{"formula": "Ca2Cd15Al2Si6O32", "sg": "P-1, #2", "xc": "DFT (r2SCAN)", "energy above competing phases [meV/atom]": 40, "cohesive energy [eV/atom]": 4.73}
{"formula": "BaSc2Se4", "sg": "Pnma, #62", "xc": "DFT (r2SCAN)", "magnetic moment [μB per atom]": 0.00}
{"formula": "potassium pentafluorotellurate", "sg": "P4/nmm, #129", "xc": "DFT (r2SCAN)", "volume [Å³ per atom]": 16.4, "experiment": "KTeF5 (Pbcm): volume = 17.39 Å³/atom (diffraction)"}
{"formula": "KHf2As3", "sg": "P-3m1, #164", "xc": "r2SCAN+rVV10", "shear modulus [GPa]": 42, "Young's modulus [GPa]": 103}
{"formula": "Li4Zn3S5", "sg": "P-4m2, #115", "case": "P atom occupying a S lattice site (P_S)", "xc": "r2SCAN, against HSE06's band edges", "defect's donor level, below the conduction-band bottom [eV]": 3.05, "defect's acceptor level, above the valence-band top [eV]": 1.09, "defect's deepest level, from the nearer band edge [eV]": 1.09, "defect's classical barrier to capture [eV]": 4.72}
{"formula": "Mg3Ga9As11", "sg": "R3m, #160", "xc": "DFT (r2SCAN)", "shear modulus [GPa]": 40, "Young's modulus [GPa]": 99}
{"formula": "TiW(PO4)3", "sg": "R3c, #161", "xc": "r2SCAN+U", "volume [Å³ per atom]": 13.6}
{"formula": "Pd6Te", "sg": "R-3m, #166", "xc": "DFT (r2SCAN)", "elongation of the equilibrium shape": 1, "flatness of the equilibrium shape": 1.1, "mean surface energy of the equilibrium shape [J/m²]": 1.16, "formation energy of a 5 nm particle [eV per atom]": 0.010, "sphericity of the equilibrium shape": 0.95}
{"formula": "ReIr2", "sg": "Cmcm, #63", "xc": "DFT (r2SCAN)", "bulk modulus [GPa]": 396}
{"formula": "scandium monotelluride", "sg": "Fm-3m, #225", "xc": "r2SCAN+rVV10", "magnetic moment [μB per atom]": 0.00}
{"formula": "SrZn2(AsO4)2", "sg": "P21/c", "case": "neutral O vacancy, O-rich", "xc": "DFT (r2SCAN)", "formation energy [eV]": 2.61}
{"formula": "calcium peroxide", "sg": "Pa-3, #205", "xc": "r2SCAN+rVV10", "magnetic moment [μB per atom]": 0.00}
{"formula": "CuAu7(SeO3)8", "sg": "P-1, #2", "xc": "hybrid DFT (HSE06)", "calculated band gap [eV]": 0.90}
{"formula": "L12 triiron aluminide", "xc": "DFT (r2SCAN)", "largest atomic moment [μB]": 2.58, "magnetisation [T]": 1.74, "size of the spin polarisation at Fermi level [%]": 47, "lead of parallel spins over the best other order [meV per magnetic atom]": 136, "experiment": "Fe3Al (Fm-3m): ordered moment = 2.2 μB (for Fe, Fe site with eight Fe neighbours), saturation magnetisation = 1.1 T (293 K)"}
{"formula": "Hf3NiPt2InSnSb", "sg": "Imm2, #44", "xc": "DFT-PBEsol", "bulk modulus [GPa]": 145}
{"formula": "CsPrTeBr2", "sg": "Pnma, #62", "xc": "r2SCAN+rVV10", "electrons' distance to the next band at their edge [eV]": 0.06, "holes' least distance to the next band, among the states near their edge [eV]": 0.00, "hole mass in the lightest direction [mₑ]": 0.74, "hole mass in the heaviest direction [mₑ]": 5.24, "distance from the holes' edge to the other spin's [eV]": 0.00, "holes' distance to the next band at their edge [eV]": 0.06}
{"formula": "lithium borocarbide", "sg": "P63/mmc, #194", "xc": "HSE06+D3", "formation energy [eV per atom]": -0.49}
{"formula": "Co2Ni2Ge", "sg": "R-3m, #166", "xc": "DFT (r2SCAN)", "largest atomic moment [μB]": 1.94, "magnetisation [T]": 0.00, "size of the spin polarisation at Fermi level [%]": 0.00, "lead of parallel spins over the best other order [meV per magnetic atom]": -25}
{"formula": "HfAu", "sg": "Cmcm, #63", "xc": "DFT (r2SCAN)", "volume [Å³ per atom]": 19.8}
{"formula": "(001)-oriented TiTa2Si6 surface", "sg": "C222, #21", "xc": "DFT (r2SCAN)", "remark": "on the TaSi2 side of (001), next to Ta", "barrier to splitting adsorbed H2 in r2SCAN [eV]": 0.19, "transition-state energy for splitting H2 in r2SCAN [eV]": -0.38}
{"formula": "TaAsO4", "sg": "Pna21, #33", "xc": "hybrid DFT (HSE06)", "calculated least direct gap [eV]": 4.42, "calculated band gap with spin-orbit coupling [eV]": 4.41, "density [g/cm³]": 6.63, "energy above competing phases [meV/atom]": 51}
{"formula": "BaLaH3O", "sg": "P21/m, #11", "xc": "r2SCAN+rVV10", "volume [Å³ per atom]": 16.2}
{"formula": "(310)-oriented cubic perovskite SrNbO3 surface", "sg": "Pm-3m, #221", "xc": "r2SCAN+rVV10", "surface energy [J/m²]": 1.59}
{"formula": "Sn3Te2Se", "sg": "P-3m1", "xc": "r2SCAN+rVV10", "volume [Å³ per atom]": 29.9}